Calculated properties

Compound, Symmetry, Functional, Mean atomic volume [Å3/atom], experiment
MnRu5, Cm, r²SCAN, 13.5, -
Al6 Ni1 Pd5, "Immm, no. 71", r²SCAN, 13.8, -
Al3 Ca2 Pd4, "Cmce, no. 64", r²SCAN, 18.0, -
HfCo3Al2, P-3m1, r²SCAN, 13.0, -
YbGa4, C2/m, r²SCAN, 19.3, "volume = 19.96 Å³/atom (293 K, diffraction)"
In3 Ni1 Pt12, "P4/mmm, no. 123", r²SCAN, 15.7, -
Cu1 Ge2 Nd2 O8, "Cm, no. 8", r²SCAN+U, 12.9, -
MgPd2Zn2, P4/mbm, r²SCAN, 15.2, -
F6 K1 Rb1 Te1, "P3, no. 143", r²SCAN, 16.8, -
Al1 Ce1 S4 Tl1, "P2_1/m, no. 11", r²SCAN+rVV10, 24.6, -
Ba5In2Sb, I4/mcm, r²SCAN, 43.6, -
Sr2CuRuO6, Cm, r²SCAN, 11.9, -
Ag2 Hf1 Sc3, "P4/mmm, no. 123", r²SCAN, 21.0, -
Cs1 Ni1 Pa1 Se3, "P2_1/m, no. 11", r²SCAN+rVV10, 29.0, -
Cs2 O12 Te3 Zr1, "R-3m, no. 166", r²SCAN, 15.4, -
samarium disilicate, "P2_1/c, no. 14", r²SCAN, 12.0, Sm2Si2O7 (P41): volume = 12.43 Å³/atom (diffraction)
Cl8 Fe2 Ga1, "Cm, no. 8", r²SCAN+U+rVV10, 25.4, -
Cr1 Rh1 Ta1 Ti1, "P4mm, no. 99", r²SCAN, 14.7, -
Ca5 Mg2 Sr4, "P2/m, no. 10", r²SCAN, 44.5, -
Al9 La2 Rh3, "Cmcm, no. 63", r²SCAN, 17.5, -
Sr3Ag9Al2, Immm, r²SCAN, 22.4, -
aluminum monosulfide, "Pnnm, no. 58", r²SCAN, 23.2, -
In3 Pa1 Te6 Y2, "C2/m, no. 12", r²SCAN+rVV10, 33.5, -
As3 Rb1 Sn3, "Pnma, no. 62", r²SCAN+rVV10, 29.9, -